Simulation summary

Q: What does DFT-LDA give for Cu3Au-type SnNi3?
A: The DOS within ~0.2 eV of EF is 0.655 states/eV per atom, the mean Fermi speed is 1.599 10⁵ m/s, the Hill shear modulus is 95.72 GPa, the Young's modulus (Voigt–Reuss–Hill average) is 249.3 GPa, the single-crystal elastic constant C11 is 305.8 GPa and the single-crystal elastic constant C12 is 162.4 GPa.

Task: estimate the GGA-PBEsol result for FeB-type titanium monosilicide (applied [001]–[100] shear of +2.4%).
Answer: DOS within ~0.2 eV of EF 0.301 states/eV per atom, strain energy 2.678 meV atom⁻¹ and tangential stress 2.449 GPa

Task: estimate the r2SCAN-L result for Cu2GeSe2Te (Imm2).
Answer: DOS within ~0.2 eV of EF 0.062 states/eV per atom

Task: estimate the SG4 result for WMo6 (C2/m) (+1.6% biaxial (001) strain at constant perpendicular cell length).
Answer: DOS within ~0.2 eV of EF 0.631 states/eV per atom

Q: What does DFT-LDA give for L12 Fe3Ga?
A: The DOS within ~0.2 eV of EF is 0.652 states/eV per atom, the mean Fermi speed is 2.475 10⁵ m/s, the spin polarisation near the Fermi level is -0.46 % and the maximum local spin moment is 2.287 μB.
When Fe3Ga (Fm-3m) is measured, the ordered moment is 1.7 μB (for Fe).

Task: estimate the BEEF-vdW result for UNiSb2 (P4/nmm) (remark: not the ground state).
Answer: DOS within ~0.2 eV of EF 1.296 states/eV per atom, spin polarisation near the Fermi level 58.16 % and maximum local spin moment 2.194 μB

Q: What does GGA-PBEsol give for Zn7Cu (Fmmm) (-4.5% biaxial (010) strain at constant perpendicular cell length) (remark: doubtful: the k-mesh, or the interpolation on it, may be too coarse)?
A: The DOS within ~0.2 eV of EF is 0.273 states/eV per atom.

Task: estimate the r²SCAN result for Fe5Al (C2/m) (spin-restricted).
Answer: DOS within ~0.2 eV of EF 1.523 states/eV per atom and E − EFM (reference started ferromagnetic) 784.0 meV per Fe atom